## WCrMn intermetallic [Imma, orthorhombic]
PET-OMat-S (machine-learned potential) results
ΔH_f: -0.04 eV atom⁻¹

## FeCoPt2 intermetallic [P4/mmm, tetragonal]
EAM (force field) results
atomic volume: 12.9 Å³ per atom

## potassium sodium yttrium chloride K2NaYCl6 [R-3, rhombohedral], under biaxial strain of -1.5% in the (0001) plane
SevenNet-0 (machine-learned potential) results
energy difference ΔE with respect to the unstrained lattice: 1.338 meV/atom
half-trace of the in-plane stress tensor (compression negative): -0.486 GPa

## nickel cobalt titanium oxide NiCo2TiO6 [R3, rhombohedral]
DFT-PBEsol results
minimum optical phonon frequency ω_min at the Γ point (imaginary modes negative): 219.5 1/cm

## monoclinic BaBiO3 [C2/m, monoclinic], -3% strain applied along the [001] axis
DFT-HSE06 results
a: 10.55 Å
unit-cell parameter b: 6.214 Å
c-axis lattice parameter: 5.997 Å
ρ: 8.052 g/cm³
mean nearest-neighbour distance: 2.228 Å
shortest center-to-vertex distance in the O coordination polyhedron: 2.094 Å
observed: BaBiO3 (monoclinic distorted perovskite, C2/m): a = 6.182, b = 6.136, c = 8.663 Å (ceramic, 300 K, X-ray powder diffraction, on the paper's own axes); unstrained BaBiO3 (orthorhombic): density 7.88 g/cm³

## chromium molybdenum vanadium nitride Cr2MoVN4 [P-6m2, hexagonal], P-6m2-ordered, unlike-pair fraction 9%
PET-OMat-S (machine-learned potential) results
ΔH_f: -0.70 eV atom⁻¹

## Cs4Sn2Cl4IBr3 [Amm2, orthorhombic]
DFT-HSE06 results
computed smallest direct gap: 2.159 eV
harmonic mean of the directional hole effective masses: 0.257 m_e
median optical transition energy E_med: 6.956 eV

## palladium platinum mercury oxide Pd2PtHg2O8 [C2/m, monoclinic]
WC results
atomic volume: 13.0 Å³ per atom